{"formula": "CoGa5", "sg": "I4/mcm", "case": "neutral Ga vacancy (9-fold site), 24-atom cell, Co-rich", "xc": "LDA", "remark": "doubtful: it includes the strain energy of another functional's geometry", "defect formation energy [eV]": 0.51}
{"formula": "brownmillerite barium indate", "case": "Zn on the In site (ZnIn) (6-fold site), 1 out of 8", "xc": "HSE06", "calculated widest gap near the Fermi level [eV]": 1.752, "calculated gap between filled and empty levels [eV]": 0.000, "measured": "Ba2In2O5 (Ima2): optical gap 2.94 eV (at an unstated temperature, by diffuse reflectance spectroscopy, on a polycrystal)"}
{"formula": "tetragonal NbAsO5 (niobium oxide arsenate)", "sg": "P4/n, #85", "case": "(1 0 0) face, d_slab = 9.9 Å", "xc": "optB86b-vdW", "electron affinity [eV]": 5.41}
{"formula": "rhombohedral Ca3Co2O6", "sg": "R-3c, #167", "case": "Ir on the Co site (IrCo) (site 1 of 2), 1 out of 8", "xc": "r²SCAN+rVV10", "net spin moment of the cell [μB]": 12, "largest spin moment on one atom [μB]": 2.876}
{"formula": "tetragonal URuGa5", "sg": "P4/mmm, #123", "case": "neutral Ru on the Ga site (RuGa) (11-fold site), 28 atoms per supercell", "xc": "PBEsol", "mean outward shift of the defect site's first shell of neighbours [Å]": -0.044, "largest shift of a host atom [Å]": 0.095}
{"formula": "Zr3TaS8", "sg": "R-3m", "case": "neutral S vacancy (next to 1 Ta and 2 Zr), 24-atom cell", "xc": "r²SCAN+D3(BJ)", "density of states within about 0.4 eV of the Fermi level [states/eV per atom]": 0.372}
{"formula": "orthorhombic Pd2Sn", "sg": "Pnma, #62", "xc": "HSE06", "density of states within about 0.4 eV of the Fermi level [states/eV per atom]": 0.275}
{"formula": "tetragonal MgHfPt2Sb2", "sg": "I-42d, #122", "xc": "HSE06", "calculated band gap [eV]": 0.17}
{"formula": "rhombohedral CdAl4Sb4S", "sg": "R3m, #160", "xc": "HSE06", "energy of formation [eV/atom]": -0.39}
{"formula": "orthorhombic La5Ru2Ga", "sg": "Fmmm, #69", "case": "Ca on the La site (CaLa) (site 1 of 3), 1 out of 20", "xc": "PET-OMat-S (machine-learned potential)", "substitution energy [eV]": 0.37}
{"formula": "ThCr2Si2-type RbCo2Se2", "xc": "PBEsol+DMFT", "largest lasting moment of a d shell in the paramagnet [μB]": 1.687, "largest instantaneous moment of a d shell [μB]": 1.952, "mass enhancement of the quasiparticles": 5.170}
{"formula": "Ge2N2O", "sg": "Cmc21", "case": "Re substituting for Ge, 25% Re", "xc": "evGW@r²SCAN", "remark": "doubtful", "calculated widest gap near the Fermi level [eV]": 1.778}
{"formula": "hexagonal BaNi4Ga6", "sg": "P-6m2, #187", "case": "neutral Ba on the Ga site (BaGa) (11-fold site), 33 atoms per supercell", "xc": "PBEsol", "density of states within about 0.4 eV of the Fermi level [states/eV per atom]": 0.430}
{"formula": "monoclinic LuScV3O8", "sg": "Cm, #8", "xc": "r²SCAN", "net moment [μB/atom]": 0.38}
{"formula": "hexagonal YHBrI", "sg": "P-6m2, #187", "case": "Hf on the Y site (HfY) (site 2 of 2), 1 out of 8", "xc": "HSE06+D3(BJ)", "calculated widest gap near the Fermi level [eV]": 3.231, "calculated gap between filled and empty levels [eV]": 0.217, "net spin moment of the cell [μB]": 1, "largest spin moment on one atom [μB]": 0.386}
{"formula": "tetragonal MgNbGa2", "sg": "P4/mmm, #123", "case": "Cd on the Mg site (CdMg), 1 out of 8", "xc": "PBEsol", "density of states within about 0.4 eV of the Fermi level [states/eV per atom]": 0.566}
{"formula": "rhombohedral Cd7STe6", "sg": "R3m, #160", "case": "neutral Cd vacancy defect (VCd) (site 5 of 7), supercell size: 42 atoms, reference: pure elements", "xc": "r²SCAN", "defect formation energy [eV]": 3.15}
{"formula": "tetragonal YNiZnSi2", "sg": "I-4m2, #119", "case": "neutral Zn interstitial (Zn_i), 25 atoms per supercell", "xc": "mTASK", "density of states within about 0.4 eV of the Fermi level [states/eV per atom]": 0.192}
{"formula": "tetragonal TiRh2Sn", "sg": "I4/mmm, #139", "case": "Mn on the Ti site (MnTi), 1 out of 8", "xc": "r²SCAN", "substitution energy [eV]": 0.80}
{"formula": "CrTiSiN", "sg": "R3m", "xc": "HSE06", "density of states within about 0.2 eV of the Fermi level [states/eV per atom]": 0.423, "spin polarisation near the Fermi level [%]": 0.76, "largest spin moment on one atom [μB]": 2.304}
{"formula": "trigonal BaLa2Se3", "sg": "P-3m1, #164", "xc": "PET-MAD-S 1.6 (machine-learned potential)", "elastic constant C44 [GPa]": 44.50, "Poisson's ratio (Hill average)": 0.289, "longitudinal speed of sound in a polycrystal [km/s]": 4.171, "transverse speed of sound in a polycrystal [km/s]": 2.273, "elastic Debye temperature [K]": 241.3}
{"formula": "monoclinic Mg11YCu", "sg": "C2/m, #12", "xc": "r²SCAN", "density of states within about 0.4 eV of the Fermi level [states/eV per atom]": 0.413}
{"formula": "trigonal BaV2F6(10-11)", "sg": "P-31m, #162", "case": "d_slab = 14.3 Å", "xc": "PBEsol", "remark": "not the ground state", "electron affinity [eV]": 2.02}
{"formula": "NaCl-type hafnium monocarbide", "xc": "r²SCAN", "density of states within about 0.4 eV of the Fermi level [states/eV per atom]": 0.122}
{"formula": "La5Ga2", "sg": "Ibam", "case": "(010) surface, 15.0 Å film", "xc": "PBEsol", "work function [eV]": 2.65}
{"formula": "monoclinic Cu2Te (cuprous telluride)", "sg": "C2/m, #12", "case": "neutral Cu vacancy defect (VCu) (9-fold site), 24 atoms per supercell", "xc": "optB88-vdW", "density of states within about 0.4 eV of the Fermi level [states/eV per atom]": 0.249}
{"formula": "Fe4Pd5", "sg": "I4/mmm", "xc": "r²SCAN", "remark": "doubtful: the cell's symmetry or starting geometry may have kept it from a lower structure", "lattice constant a [Å]": 7.929, "lattice constant c [Å]": 3.983, "mean distance to the nearest neighbour [Å]": 2.601}
{"formula": "rhombohedral Ca2BiSb", "sg": "R3m, #160", "xc": "r²SCAN", "density of states within about 0.4 eV of the Fermi level [states/eV per atom]": 0.157}
{"formula": "tetragonal MoPd2", "sg": "I4/mmm, #139", "xc": "vdW-DF3-opt1", "density of states within about 0.4 eV of the Fermi level [states/eV per atom]": 0.751}
{"formula": "cubic Ta2CrRu", "sg": "Fm-3m, #225", "case": "neutral Ru on the Ta site (RuTa), 32 atoms per supercell", "xc": "PBEsol", "density of states within about 0.4 eV of the Fermi level [states/eV per atom]": 0.610}
{"formula": "Ag2CdSiS3Te", "sg": "Cm", "case": "(010) surface, 7.9 Å film", "xc": "r²SCAN", "ionization energy [eV]": 6.03}
{"formula": "tetragonal CaNi4Sn2(1 0 1)", "sg": "I4/mcm, #140", "case": "d_slab = 13.6 Å", "xc": "r²SCAN", "density of states within about 0.2 eV of the Fermi level [states/eV per atom]": 0.625}